First-principles data

Ta [Im-3m] by r²SCAN+SOC → density of states N(E) averaged over approximately EF ± 0.2 eV 1.311 states/eV per atom, average Fermi velocity 5.916 10⁵ m/s, free-carrier plasma energy averaged over all directions 8.665 eV, direction-averaged ρλ 4.379 10⁻¹⁶ Ω m² [experimental value: plasma energy = 7.2 eV (295 K, Drude fit)]
chalcopyrite CuTlTe2, -1.5% biaxial strain in the (001) plane by rMS-RPBEl → density of states N(E) averaged over approximately EF ± 0.2 eV 0.101 states/eV per atom
Zr6MoW3 [Amm2] by SG4 → density of states N(E) averaged over approximately EF ± 0.2 eV 1.532 states/eV per atom
LiPd2Sn [Fm-3m] by DFT-LDA → density of states N(E) averaged over approximately EF ± 0.2 eV 0.387 states/eV per atom, average Fermi velocity 8.823 10⁵ m/s